With PBEsol, we obtain for neutral V_Ga (site 1 of 2) in Ga6AlAs7 (R3) (42-atom cell) (remark: doubtful) a net spin moment of the cell of 0.147 μB and a largest spin moment on one atom of 0.015 μB. With r²SCAN+rVV10, we obtain for Ge2Bi2Se5 (P-3m1) a lattice constant a of 4.062 Å, a lattice constant c of 16.33 Å, a density of 6.819 g/cm³, a mean distance to the nearest neighbour of 2.827 Å and a mean spacing of the layers of 16.33 Å. With PET-OMAD-S (machine-learned potential), we obtain for MgAl3Sc2Cd2 (Immm) an energy of formation of -0.3 eV per atom. Calculations on Tl2ZrSe3 (P21/m) with LDA yield a mean electron mass of 0.65 electron masses. With optB86b-vdW, we obtain for the (0001) face of Ir2CoAl4 (R-3m) (13.3 Å film) a work function of 4.6 eV. With HSE06, we obtain for Cl_Se (site 2 of 3) in Ba6SSe5 (C2/m) (1 in 20) a calculated widest gap near the Fermi level of 2.836 eV and a calculated gap between filled and empty levels of 0.000 eV. With r²SCAN, we obtain for the (110) face of Nb2MoNi (P4/mmm) (6.8 Å film) a work function of 4.5 eV. With r²SCAN, we obtain for the (11-20) face of Ti4InGeC2 (P-6m2) (6.2 Å film) a mean distance to the nearest neighbour of 2.216 Å, a distance between the film's outermost nuclei of 4.608 Å and a shortest distance between two atoms of 1.977 Å. Calculations on S_As (site 3 of 3) in Al6P2As3Sb (P3m1) (1 in 9) with r²SCAN yield a lattice constant a of 4.012 Å, a lattice constant c of 19.77 Å, a mean distance from the doped site to its 4 nearest neighbours of 2.456 Å and a change in volume per atom of -0.498 %. With r²SCAN+SOC, we obtain for W_Bi (site 1 of 2) in InBi4Te7 (P-3m1) (25% W) a density of states within about 0.4 eV of the Fermi level of 0.453 states/eV per atom. With BEEF-vdW, we obtain for Zn2VO4 (Imma) a largest spin moment on one atom of 0.993 μB. With r²SCAN, we obtain for the (100) face of WPtNi2 (I-4m2) (5.5 Å film) a surface energy of 2.9 J/m². With r²SCAN, we obtain for Hf6Fe5Co (Immm) (remark: without LO-TO splitting) a top optical phonon of 238 cm⁻¹. With HISS, we obtain for Te_Se in CoSe (cobalt(II) selenide) (P-3m1) (1 in 18) (remark: doubtful: the cells may be in different spin or electronic states, so their differences needn't come from the stated change) a density of states within about 0.4 eV of the Fermi level of 0.415 states/eV per atom. With GAM, we obtain for Te_I (site 2 of 2) in Na5BrI4 (I4/mmm) (1 in 12) (remark: doubtful: it includes the strain energy of another functional's geometry) a substitution energy of 2.5 eV. With vdW-DF3-opt2, we obtain for the (0001) face of Hf6In2N (P-3m1) (5.1 Å film) (remark: doubtful: it includes the strain energy of another functional's geometry) a surface energy of 1.9 J/m². Calculations on the (010) face of MgZrRh (Pnma) (9.4 Å film) with SevenNet-0 (machine-learned potential) yield a surface energy of 1.1 J/m². Calculations on Hf2TiRh2NiAl3 (Amm2) with HSE06 yield a density of states within about 0.4 eV of the Fermi level of 0.317 states/eV per atom. With TM, we obtain for SrMn2F6 (P-31m) a largest spin moment on one atom of 4.569 μB. With r²SCAN, we obtain for cubic ruthenium diselenide a volume of 18 Å³ per atom. As measured, it has a volume of 17.42 Å³/atom (diffraction). Calculations on Ta7BiGa4C4 (P-3m1) (far pair) with SevenNet-l3i5 (machine-learned potential) yield an interaction energy of the pair (negative for attraction) of 0.131 eV. With r²SCAN, we obtain for Pd_Hf in rock-salt hafnium mononitride (Fm-3m) (1 in 16) (remark: doubtful) a substitution energy of 3.9 eV. With PET-OMAD-S (machine-learned potential), we obtain for neutral V_Ga (site 3 of 3) in InGa5As6 (P-4m2) (24-atom cell, from the pure elements) a defect formation energy of 3.0 eV. Calculations on the (10-10) surface of URhIn (P-62m) (18.5 Å film) with LDA (remark: doubtful: it includes the strain energy of another functional's geometry) yield a surface energy of 1.7 J/m². Calculations on MgYAu2 (P4/mmm) with MS0 (remark: doubtful) yield a density of states within about 0.2 eV of the Fermi level of 0.457 states/eV per atom and a mean Fermi velocity of 7.356 10⁵ m/s. Calculations on Cd4HgSe2Te3 (R3m) with HSEsol yield a calculated band gap of 0.6 eV. Calculations on neutral V_Cd in CdZn2O3 (Cc) (36-atom cell, from the pure elements) with MACE-MPA-0 (machine-learned potential) yield a defect formation energy of 3.6 eV. Calculations on Au3Sn3Bi2Sb (P1) with vdW-DF2 (remark: doubtful: it includes the strain energy of another functional's geometry) yield an energy of mixing from AuSnSb and AuSnBi in the R3 structure of -0.280 meV/atom. Calculations on Ag4Al3InSe8 (C2) with r²SCAN yield a hole mass (harmonic mean over directions) of 0.454 m_e and an energy of mixing from AgInSe2 and AgAlSe2 in the I-42d structure of 3.850 meV/atom. With PBEsol, we obtain for the (010) face of TaW3Mo4 (Immm) (4.5 Å film) a work function of 4.6 eV. Calculations on BaSr2AlO (P4/mmm) with MACE-MPA-0 (machine-learned potential) yield a shear modulus (Hill average) of 26.64 GPa, a Young's modulus (Hill average) of 64.62 GPa, a highest zone-centre vibration of the computed cell of 195.7 cm⁻¹, a Poisson's ratio (Hill average) of 0.213, a longitudinal speed of sound in a polycrystal of 4.275 km/s and a transverse speed of sound in a polycrystal of 2.581 km/s. Calculations on Mo_Fe in L12 Ni3Fe (1 in 8) with AM05 yield a density of states within about 0.4 eV of the Fermi level of 0.936 states/eV per atom, a spin polarisation near the Fermi level of -49.97 %, a net spin moment of the cell of 33.93 μB and a largest spin moment on one atom of 2.971 μB.